Computed values

Compound & Symmetry & Case & Theory & Volume per atom [Å³ per atom] & observed \\
\hline
CaAuSb & P63/mmc, hexagonal & - & r²SCAN+rVV10 & 25.1 & volume = 23.85 Å³/atom (diffraction) \\
Nb7Ge3 & P21/m, monoclinic & - & r2SCAN & 17.3 & - \\
Li2YSc6ZrV2N11 & Pm & - & r2SCAN & 10.9 & - \\
K4PbO4 & P-1 & - & r2SCAN & 20.8 & volume = 20.79 Å³/atom (diffraction) \\
chalcopyrite AgAlSe2 & I-42d, tetragonal & - & r²SCAN+rVV10 & 24.3 & volume = 23.83 Å³/atom (diffraction) \\
LiGeSe & P-3m1 & - & PBEsol & 22.2 & - \\
Rb3AgO(NO3)F & P-62m, hexagonal & non-spin-polarized & r2SCAN & 19.7 & - \\
Cu2TiO4 & I41/amd, tetragonal & - & r2SCAN & 11.3 & - \\
InMoO3 & R3c, rhombohedral & - & HSEsol & 11.9 & - \\
InCrO3 & Pnma & - & r²SCAN+U & 10.5 & - \\
RuIr2O7 & P21212, orthorhombic & - & r²SCAN+rVV10 & 10.4 & - \\
cuprite-type Au2O & - & - & r²SCAN+rVV10 & 17.3 & - \\